Computed values

When VSi (Cmmm) is calculated with DFT-PBE, the density of states within about 0.4 eV of the Fermi level is 0.737 states/eV per atom. We ran DFT-PBE on monoclinic Li₂CO₃ (-2.25% equibiaxial strain in (100)) and found that its theoretical smallest direct gap is 5.232 eV. Experimentally, unstrained Li2CO3 (C2/c) has an optical gap of 7.5 eV (roughly, between 7.1 and 7.6 eV by the onset's assumed shape, at 295 K, by reflection electron energy loss spectroscopy). We ran DFT-r2SCAN on antiperovskite Ca₃PbO (Pm-3m) (-1% [110] uniaxial strain) (remark: without LO-TO splitting) and found that its highest zone-center phonon is 304 cm⁻¹. When Sr₂RuSnO₆ (I4/m) is calculated with DFT-r2SCAN (remark: not the ground state), the largest spin moment on one atom is 1.532 μB. We ran DFT-PBE on Cr₄AlC₃ (P6₃/mmc) and found that its theoretical gap between filled and empty bands at the mesh's k-points, which can be wider than the band gap (0 if under 0.1 eV) is 0.00 eV. When TiZn₂ (P6₃/mmc) (-1.5% [11-20] uniaxial strain) is calculated with DFT-PBE, the volume is 15.1 Å³ per atom. Measurements on unstrained TiZn2 (P63/mmc) find a volume of 15.19 Å³/atom (diffraction). We ran SevenNet-0 (machine-learned potential) on Hf₃ZrO₈ (I-42m) and found that its volume is 11.4 Å³ per atom. When CsPbCl₂Br (P4/mmm) is calculated with PBEsol+D3(BJ), the formation energy is -1.57 eV per atom.